Simulation summary

Task: estimate the HSE06 result for CdAu₄Hf (C2/m).
Answer: volume 18.6 Å³ per atom

Q: What does HSE06 give for PbCaLi₂Cl₆ (R3) (-1.5% [0001] uniaxial strain)?
A: The mean transverse strain is 0.285 %.

Task: estimate the MACE-MPA-0 (machine-learned potential) result for CsSbN₂ (Fd-3m) (at 2 GPa).
Answer: volume 22.2 Å³ per atom

Task: estimate the PET-OMat-S (machine-learned potential) result for ordered Cd₀.₇₅Hg₀.₂₅Te (Fmm2) (+0.75% [110] uniaxial strain).
Answer: volume 36.6 Å³ per atom

Q: What does LDA give for Ge₂As₂Te₅ (P-3m1) (+1% [0001] uniaxial strain)?
A: The calculated band gap is 0.34 eV.

Q: What does HSE06+D3 give for GaAgP₂Se₆ (P-31c)?
A: The volume is 24.0 Å³ per atom.
As measured, it has a volume of 23.44 Å³/atom (diffraction).

Task: estimate the LDA result for Ca2CoRh3 (R-3m) (remark: doubtful: it includes the strain energy of another functional's geometry).
Answer: energy of formation -0.31 eV per atom

Task: estimate the PBEsol result for PdCs₂IClBr₂ (Pm).
Answer: energy of formation -1.33 eV per atom

Task: estimate the SevenNet-0 (machine-learned potential) result for SnPb₂S₃ (Immm) (input structure: Imm2).
Answer: volume 26.4 Å³ per atom

Q: What does r²SCAN give for ordered ZrAuAl₀.₂₅Ga₀.₇₅ (P-43m)?
A: The median energy of the optical transitions is 2.670 eV.

Task: estimate the SG4 result for Nb₅C₄N (R-3m).
Answer: density of states within about 0.2 eV of the Fermi level 0.372 states/eV per atom

Q: What does HSE06 give for ordered Mg₁.₅Hg₀.₅Ag (P4/mmm) (remark: doubtful: it includes the strain energy of another functional's geometry)?
A: The energy of formation is -0.24 eV per atom.

Q: What does PET-OMAD-S (machine-learned potential) give for ordered In₀.₅Al₀.₅Se (Cm)?
A: The shear modulus (Hill average) is 14.64 GPa, the Young's modulus (Hill average) is 36.23 GPa, the Poisson's ratio (Hill average) is 0.238, the longitudinal speed of sound in a polycrystal is 2.965 km/s, the transverse speed of sound in a polycrystal is 1.739 km/s and the elastic Debye temperature is 194.5 K.

Q: What does r²SCAN+D3(BJ) give for C6H2F4O2 (P21/c) (+3% biaxial strain in the (010) plane) (remark: doubtful)?
A: The volume is 10.6 Å³ per atom.

Q: What does MS1 give for Al₂Zn₂N₂SO (Pm) (at the lattice parameters of Zn₂Ga₂N₂SO)?
A: The hole mass (harmonic mean over directions) is 0.583 m_e.

Task: estimate the HSE06 result for LaAgSbF (P4/nmm) (-3% uniaxial strain along [001], other dimensions held) (remark: doubtful: the gap is so narrow that the bands may be crossed or inverted).
Answer: calculated smallest direct gap 0.199 eV

Task: estimate the PET-OMAD-S (machine-learned potential) result for Nb6Re (R-3).
Answer: bulk modulus 172 GPa

Task: estimate the SevenNet-0 (machine-learned potential) result for IrFe₆V (P4/mmm).
Answer: volume 12.1 Å³ per atom

Q: What does r²SCAN give for Ga₃BP₄ (Amm2)?
A: The calculated band gap is 1.12 eV.

Q: What does r²SCAN+rVV10 give for Ge₃Sb₂Se₂Te₄ (R3m) (remark: doubtful: the gap is so narrow that the bands may be crossed or inverted)?
A: The calculated smallest direct gap is 0.200 eV.

Task: estimate the HSE06 result for Ti₆O (P-31m) (+2% uniaxial deformation along [0001], cell otherwise fixed).
Answer: calculated band gap 0.00 eV

Q: What does PBEsol give for V₂RbS₂O (P4/mmm)?
A: The energy of formation is -1.49 eV per atom.

Q: What does HSEsol give for TaSn₂VO₈ (Immm)?
A: The largest spin moment on one atom is 1.652 μB.

Task: estimate the PET-OMat-S (machine-learned potential) result for Hg₃Be₄S₆Se (R3m).
Answer: energy of formation -0.51 eV per atom

Q: What does PET-OMat-S (machine-learned potential) give for MgY2Zn2Cd2 (P1)?
A: The shear modulus (Hill average) is 24.04 GPa, the Young's modulus (Hill average) is 63.14 GPa, the highest zone-centre vibration of the computed cell is 264.6 cm⁻¹, the energy relative to the C2/m order is 9.547 meV/atom, the Poisson's ratio (Hill average) is 0.313 and the longitudinal speed of sound in a polycrystal is 3.885 km/s.

Task: estimate the LDA result for HgPd₂MgSr (I-4m2) (at the lattice parameters of SrMgPd₂Zn).
Answer: density of states within about 0.2 eV of the Fermi level 0.358 states/eV per atom

Q: What does PBEsol give for RuScCa₂O₆ (C2/m)?
A: The energy of formation is -2.57 eV per atom.

Q: What does RPA@r²SCAN give for AlAu₂Mg (Fm-3m) (remark: doubtful: it includes the strain energy of another functional's geometry)?
A: The energy of formation is -0.46 eV per atom.

Task: estimate the HSE06 result for Ti₂P₂O₉ (P2₁/c) (+0.8% [010] uniaxial strain).
Answer: lattice constant a 5.167 Å, lattice constant b 11.23 Å, lattice constant c 14.47 Å, density 2.471 g/cm³, mean distance to the nearest neighbour 1.583 Å and shortest distance from Ti to its first shell of neighbours 1.703 Å

Task: estimate the r²SCAN+D3(BJ) result for BiSc₂SbSe₆ (Cm) (shear strain of +4.5% between the [001] and [010] directions).
Answer: mean electron mass 0.57 electron masses

Task: estimate the OFR2 result for ZnLaGe (P6₃/mmc).
Answer: density of states within about 0.2 eV of the Fermi level 0.662 states/eV per atom

Task: estimate the PBEsol result for calcium astatide (CaAt₂) (P-3m1) (biaxial ε∥ = +2%, (0001) plane).
Answer: hole mass (harmonic mean over directions) 0.566 m_e